DFT results

| compound | symmetry | system | functional | remark | result | experiment |
|---|---|---|---|---|---|---|
| YSc₅N₆ | Pmmm | ε_biax = +1.6% in the (001) plane | r2SCAN | - | strain energy E_s 8.158 meV/atom; direction-averaged in-plane stress σ_ip (positive for tension) 7.014 GPa | - |
| GaAl₂PAs₂ | P3m1 | -1% [0001] uniaxial strain | PBEsol | - | a 3.972 angstrom; c 9.601 angstrom; mass density 3.854 g/cm^3; mean nearest-neighbor separation 2.406 angstrom; shortest Al–X distance (X in the first shell) 2.363 angstrom; longest center-to-vertex distance in the Al coordination polyhedron 2.445 angstrom | - |
| HfW₂Ti₅C₈ | C2/m | - | PET-OMat-S (machine-learned potential) | - | volume 10.5 A^3/atom | - |
| GeSi₉ | R3m | ε_biax = +1.5% in the (0001) plane | GFN1-xTB (tight binding) | - | volume 22.7 A^3/atom | - |
| InGa₃Se₃S | P3m1 | ε_biax = +2% in the (0001) plane | optB88-vdW | doubtful: the gap is so narrow that the bands may be inverted | hole effective mass m_h* harmonically averaged over directions 0.160 m0 | - |
| Ge₄Bi₃SbTe₁₀ | Pm | - | LAK | doubtful: it includes the strain energy of another functional's geometry | ΔE_f -0.01 eV/atom | - |
| Mo2CoPtSi2 | R-3m | - | r2SCAN | - | density of electronic states g(E) within roughly 0.2 eV on either side of the Fermi level 0.767 states/eV per atom | - |
| Mn₃CuN | P4̄m2 | - | r2SCAN | - | calculated energy gap 0.00 eV | - |
| BaSrF₂Cl₂ | R3̄m | - | PET-MAD-S 1.6 (machine-learned potential) | without LO-TO splitting | top zone-centre optical mode 247 1/cm | - |
| Ag₂CuSn | P2₁/m | ε_biax = -0.75% in the (010) plane | PBEsol | - | volume 16.7 A^3/atom | - |
| LiNiO2 | C2/m | +3% biaxial strain in the (100) plane | PBEsol | - | density of electronic states g(E) within roughly 0.2 eV on either side of the Fermi level 0.548 states/eV per atom; mean magnitude of the group velocity on the Fermi surface 1.613 10⁵ m/s; spin polarization around the Fermi energy 99.65 %; highest spin magnetic moment among all atomic sites 0.739 μ_B; direction-averaged in-plane stress σ_ip (positive for tension) 5.351 GPa | - |
| Cs2SnBrClI4 | I4mm | - | HSE03 | - | calculated energy gap 1.11 eV | - |
| Li₂AuGe | F4̄3m | - | PBEsol | without LO-TO splitting | top zone-centre optical mode 384 1/cm | - |
| alpha-quartz SiO₂ | P3₂21 | external pressure of 16 GPa | PET-MAD-S 1.6 (machine-learned potential) | - | volume 10.0 A^3/atom | SiO2 (P3221) at ambient pressure: volume 12.58 Å³/atom (298 K, diffraction) |
| SnGe₃Si₂N₈ | Pm | +3% shear deformation between [010] and [001] | PET-OMAD-S (machine-learned potential) | - | strain energy E_s 1.635 meV/atom; shearing stress (τ) 1.449 GPa | - |
| Hf₂SnSiO₈ | Cmm2 | ε_biax = -1.5% in the (010) plane | PBE | - | a 6.516 angstrom; cell length b 6.706 angstrom; c 6.126 angstrom; mass density 7.838 g/cm^3; mean nearest-neighbor separation 1.920 angstrom; shortest O–X distance (X in the first shell) 1.800 angstrom | - |
| CdZnNCl | P3m1 | - | LDA | - | ΔE_f -0.23 eV/atom | - |
| vacancy-ordered double perovskite Cs₂TeCl₆ | - | ε_biax = +1% in the (001) plane | PET-MAD-S 1.6+D3(BJ) (machine-learned potential) | - | volume 31.6 A^3/atom | unstrained Cs2TeCl6 (Fm-3m): volume 31.65 Å³/atom (diffraction) |
| Cu₂TlS₂ | I4/mmm | - | vdW-DF-cx | - | density of electronic states g(E) within roughly 0.2 eV on either side of the Fermi level 0.591 states/eV per atom | - |
| Ru₃HgC | Pm3̄m | -2% [110] uniaxial strain | rev-vdW-DF2 | doubtful | highest spin magnetic moment among all atomic sites 0.000 μ_B; strain energy E_s 4.700 meV/atom; uniaxial normal stress (compression negative) -5.570 GPa | - |
| AuAg2In | P3m1 | -1.2% biaxial strain in the (11-20) plane | PBE | doubtful | density of states at the Fermi energy 0.267 states/eV per atom; mean magnitude of the group velocity on the Fermi surface 9.477 10⁵ m/s; strain energy E_s 0.409 meV/atom | - |
| SnSSe | R3m | +1.6% [11̄00] uniaxial strain | LDA | - | strain energy E_s 1.201 meV/atom; uniaxial normal stress (compression negative) 1.052 GPa | - |
| YHf₂Zr | Pmm2 | - | SevenNet-0 (machine-learned potential) | without LO-TO splitting | top zone-centre optical mode 125 1/cm | - |
| Hg2SeTe | P3m1 | - | PBEsol | - | lowest optical-branch frequency at the BZ center (negative for an imaginary mode) 17.87 1/cm | - |